When ordered NbAl$_{0.5}$Ga$_{0.5}$ in Fdd2 is calculated with DFT (r2SCAN), the volume per atom is 17 Å^3/atom.

We ran DFT (r2SCAN) on BaYMn$_4$P$_4$ in P4/mmm (under 3 GPa) (remark: doubtful) and found that its volume per atom is 16 Å^3/atom.

We ran SevenNet-l3i5 (machine-learned potential) on In$_5$Ga$_2$P$_6$As in R3m and found that its volume per atom is 25 Å^3/atom.

We ran hybrid DFT (HSE06) on K$_2$ZrCu$_2$S$_4$ in C2/m and found that its volume per atom is 21 Å^3/atom.

When Co$_5$Pt$_2$PdNi$_2$ in P4/mmm is calculated with EAM (force field), the volume per atom is 12 Å^3/atom.

When PtAgF$_6$ in R$\bar{3}$ is calculated with DFT (r2SCAN), the volume per atom is 14 Å^3/atom.

When Cd$_2$InVAs$_4$ in I$\bar{4}$ (-0.75% isotropic strain within the (001) plane) is calculated with PET-OMat-S (machine-learned potential), the volume per atom is 27 Å^3/atom.

We ran PET-MAD-S 1.6 (machine-learned potential) on Ag3PS4 in I-42m (-2% biaxial strain in the (001) plane) and found that its volume per atom is 22 Å^3/atom. Experimentally, unstrained Ag3PS4 (Pmn21) has a volume of 21.32 Å³/atom (diffraction).

We ran DFT (PBEsol) on Cs2Rb2HgSb2 in R-3m (+1% biaxial strain in the (0001) plane) and found that its volume per atom is 51 Å^3/atom.

When SnZn$_4$Se$_5$ in I4/mmm (under 15 GPa) is calculated with DFT (PBEsol), the volume per atom is 17 Å^3/atom.

When Hf$_6$C$_2$B in P$\bar{3}$1c is calculated with DFT (PBEsol), the volume per atom is 16 Å^3/atom.

When PbSbAsO$_6$ in P312 is calculated with DFT (PBEsol), the volume per atom is 14 Å^3/atom.

When Ta$_2$TiNb$_{12}$ in I4/m (uniaxial strain ∥ [001]: -1.5%) is calculated with PET-MAD-S 1.6 (machine-learned potential), the volume per atom is 18 Å^3/atom.

We ran DFT (r2SCAN) on VMoN$_2$ in P$\bar{6}$m2 and found that its volume per atom is 9 Å^3/atom.

When rock-salt TlCl (-2% isotropic strain within the (110) plane) is calculated with GAM, the volume per atom is 35 Å^3/atom. Measurements on unstrained TlCl (Pm-3m) find a volume of 29.68 Å³/atom (diffraction).

We ran hybrid DFT (HSE06) on PtCo$_5$Al$_6$ in Cmmm (remark: doubtful) and found that its volume per atom is 12 Å^3/atom.